DFT results

copper scandium aluminum oxide Cu2ScAlO4 (space group P-3m1), (1,1) superlattice by HSE06 => calculated band gap 3.48 eV
Pt3PdSi4 (space group Pm) by r2SCAN => calculated band gap 0.00 eV
AlN (space group F-43m) by GW (G0W0@PBE) => calculated band gap 4.72 eV; vs measured: band gap 5.4 eV (zincblende, 298 K)
BeBrCl (space group Pbam), (1,1) superlattice by r2SCAN => calculated band gap 6.15 eV
Pt3Sn2TeS (space group R3m) by PBEsol (remark: doubtful: it relaxed to a cell whose proportions differ from the given one's by over 8%) => calculated band gap 0.00 eV
cubic perovskite BZO by LAK => calculated band gap 3.78 eV; vs measured: band gap 5.0 eV (perovskite, powder, optical spectroscopy)
hafnium(IV) selenide, 2D form, double layer, interlayer rotation 180°, Se at the Hf top site by PBE => calculated band gap 0.46 eV
gray antimony (Sb) by HSE06 => calculated band gap 0.00 eV; vs measured: Sb (amorphous): band gap 0.1 eV
indium sulphide, 2D form, bilayer, 0° twist, S atop S by HSEsol => calculated band gap 1.74 eV
scandium orthoniobate (space group Cmmm) by HSE06 => calculated band gap 3.49 eV; vs measured: ScNbO4 (monoclinic wolframite-type, P2/c): band gap 4.8 eV (powder, UV-vis diffuse reflectance)
V2GaN (space group P63/mmc) by PBE => calculated band gap 0.00 eV
MoSTe, 2D form, bilayer, 0° twist, Te at the hollow site by LDA (VWN) => calculated band gap 0.00 eV
hexagonal diamond elemental silicon by PBE0 => calculated band gap 1.75 eV; vs measured: optical gap 1.2 eV (4H, single crystal)
tungsten telluride, 2D form, double layer, interlayer rotation 180°, Te at the W top site by LDA => calculated band gap 1.00 eV
WMoS4 (space group P-6m2) by B3LYP => calculated band gap 1.83 eV; vs measured: WMoS4 (alloy, P63/mmc): band gap 1.4 eV (photoluminescence at ambient conditions)
YBiO2Cl2 (space group P21/m), 2 + 2 superlattice by LDA => calculated band gap 3.83 eV
ordered In0.5Al0.5As0.5P0.5 (space group Pmm2) by TPSS => calculated band gap 1.22 eV
ordered In0.5Al0.25Ga0.25As0.25Sb0.75 (space group Pm), (2,2) superlattice by PBEsol => calculated band gap 0.00 eV
Ge2SbScSe5, 2D form by HSE03 => calculated band gap 0.93 eV
niobium(IV) selenide, 2D form, bilayer, 0° twist, Se atop Se by rev-vdW-DF2 => calculated band gap 0.00 eV
YAl2SiGe (space group P3m1), (1,1) superlattice by SCAN => calculated band gap 0.00 eV
zirconium titanium vanadium germanide ZrTi2VGe4 (space group Pmmm) by r2SCAN+rVV10 => calculated band gap 0.00 eV
ordered Mg0.25Cd0.25Zn0.5O (space group P3m1), (1,1) superlattice by HSE06 => calculated band gap 1.88 eV
ordered Al0.5Ga0.5P0.5As0.5 (space group Pmm2), (3,3) superlattice by HSE06@PBE => calculated band gap 1.84 eV
ordered PdGe0.5Si0.5 (space group Pmc21) by r2SCAN => calculated band gap 0.00 eV
Sn2SSe (space group Pmn21) by rVV10 => calculated band gap 0.69 eV
ordered Hf0.5Zr0.5C (space group P-6m2) by PBE => calculated band gap 0.00 eV
ordered Al0.5Ga0.5N (space group P-6m2), (1,1) superlattice by PBEsol+D3 => calculated band gap 1.64 eV
InS, sheet, two layers, turned 180°, S over S by HSE06@PBE => calculated band gap 2.30 eV
Fe-Pt-Ni compound Fe2PtNi (space group P4/mmm) by LAK => calculated band gap 0.00 eV
ordered Hf0.5Ti0.5O2 (space group I-4m2), (1,1) superlattice by PBE => calculated band gap 2.28 eV; vs measured: Hf0.5Ti0.5O2 (orthorhombic, Pbcn): optical gap 3.42 eV (film, as deposited, indirect allowed transition, XPS Hf:Ti 0.48:0.52, optical absorption)
tetragonal WSi2 (space group I4/mmm) by PBEsol => calculated band gap 0.00 eV; vs measured: WSi2 (hexagonal, P6222): band gap 0.4 eV (film, thermal gap from intrinsic region above 800 K, metastable phase, sheet resistivity vs temperature)